| formula | symmetry | case | theory | remark | result | experiment |
|---|---|---|---|---|---|---|
| ordered Ta₀.₄Nb₀.₆C | No. 166 | - | r²SCAN | - | density of states within about 0.2 eV of the Fermi level 0.357 states/eV per atom | - |
| ordered Cd₀.₅Zn₀.₅Te | No. 115 | - | PBEsol | - | shear modulus (Hill average) 18.52 GPa; Young's modulus (Hill average) 49.01 GPa; elastic constant C11 74.93 GPa; elastic constant C12 24.41 GPa; elastic constant C13 38.63 GPa | - |
| SiCN2H5BrCl2 | Pmm2 | at 2 GPa | PBEsol | - | computed smallest direct gap 0.785 eV | - |
| YSeH | No. 187 | uniaxially strained by +2.4% along [112̄0] | PBEsol | without LO-TO splitting | top optical phonon 1110 cm-1 | - |
| MgHgSeTe | R3m | - | MACE-MPA-0 (machine-learned potential) | without LO-TO splitting | top optical phonon 223 cm-1 | - |
| AlTaTe₄ | No. 187 | - | PBE+D3(BJ) | - | density of states within about 0.4 eV of the Fermi level 0.645 states/eV per atom | - |
| AgAs₂ | No. 58 | - | LDA | doubtful: it relaxed to a cell whose proportions differ from the given one's by over 8%; without LO-TO splitting | top optical phonon 236 cm-1 | - |
| CaSrZr₂O₆ | No. 123 | at 5 gigapascals | PBEsol | - | change in volume -2.802 % | - |
| ScBi2AlO6 | R3 | - | MACE-MPA-0 (machine-learned potential) | doubtful: it relaxed to a cell whose proportions differ from the given one's by over 8% | bulk modulus 24 GPa | - |
| titanium | No. 191 | - | PBE | - | bulk modulus 118 GPa | bulk modulus = 111 GPa (polycrystal, resonant ultrasound) |
| defect chalcopyrite HgIn₂Te₄ | - | - | PBEsol | - | volume 34.3 Å³/atom | volume = 33.81 Å³/atom (diffraction) |
| ordered Hf₀.₄Zr₀.₆O₂ | No. 139 | under biaxial strain of +2.25% in the (001) plane | PBE | - | mean electron mass 0.88 m_e | - |
| MnP-type palladium monogermanide | No. 62 | uniaxially strained by -0.75% along [001] | PBE | - | volume 16.6 Å³/atom | unstrained PdGe (Pnma): volume = 15.75 Å³/atom (diffraction) |
| ZrGeSi₂O₈ | No. 5 | - | SevenNet-l3i5+D3(BJ) (machine-learned potential) | without LO-TO splitting | top optical phonon 1043 cm-1 | - |
| ordered Hf₀.₅Zr₀.₅Se₂ | No. 11 | - | PBE | doubtful: it includes the strain energy of another functional's geometry | energy of formation -1.26 eV/atom | - |
| ordered Hf₀.₅Zr₀.₅S₂ | No. 164 | uniaxially strained by -4.5% along [11̄00], zero transverse strain | HSE06@PBE | - | computed band gap 1.29 eV | - |